Simulation summary

We ran r2SCAN on K$_4$MnOF$_4$ (R3m) and found that its volume per atom is 17 Å^3/atom. When ZnBe(CO$_3$)$_2$ (I$\bar{4}$2d) is calculated with HSE06, the volume per atom is 11 Å^3/atom. When Rb$_2$Li$_2$SnO$_4$ (P$\bar{1}$) is calculated with HSE06, the volume per atom is 17 Å^3/atom. We ran r2SCAN on ScMgAu (P$\bar{6}$2m) and found that its volume per atom is 20 Å^3/atom. Experiment gives Mn2P2O7 (C2/m) a volume of 11.45 Å³/atom (diffraction). We ran r2SCAN+U+rVV10 on thortveitite-type Mn$_2$P$_2$O$_7$ and found that its volume per atom is 11 Å^3/atom. As measured, BaMg(CO3)2 (R32) has a volume of 12.21 Å³/atom (diffraction). When norsethite BaMg(CO$_3$)$_2$ (R$\bar{3}$c) is calculated with PBE, the volume per atom is 13 Å^3/atom. When MgF$_2$·4H$_2$O (P2$_1$/c) is calculated with r2SCAN+D3, the volume per atom is 8 Å^3/atom. We ran r2SCAN+rVV10 on Li$_2$Mg$_3$Te$_4$ (I$\bar{4}$2m) (no spin) and found that its volume per atom is 30 Å^3/atom. Experimentally, AgO (I41/a) has a volume of 13.31 Å³/atom (diffraction). We ran r2SCAN on AgO (I41/a) and found that its volume per atom is 13 Å^3/atom. When Tl$_2$CdF$_4$ (P$\bar{3}$m1) is calculated with r2SCAN+rVV10, the volume per atom is 18 Å^3/atom. When BaZnGe (P63/mmc) is measured, the volume is 27.68 Å³/atom (diffraction). When BaZnGe (Pnma) is calculated with r2SCAN, the volume per atom is 25 Å^3/atom. In the lab, Rb2MnS2 (Ibam) shows a volume of 29.44 Å³/atom (diffraction). We ran r2SCAN on Rb$_2$MnS$_2$ (P4$_2$/mcm) and found that its volume per atom is 30 Å^3/atom. We ran PBE on K8Ni2Se2Cl7 (I4/mmm) and found that its volume per atom is 26 Å^3/atom. When Co2MoCl7 (Cmcm) is calculated with PBE, the volume per atom is 27 Å^3/atom. When Ag$_2$MnV$_2$O$_8$ (Cm) is calculated with r2SCAN+U, the volume per atom is 13 Å^3/atom. When Ta$_5$Co$_2$B$_{12}$ (Immm) is calculated with r2SCAN, the volume per atom is 9 Å^3/atom.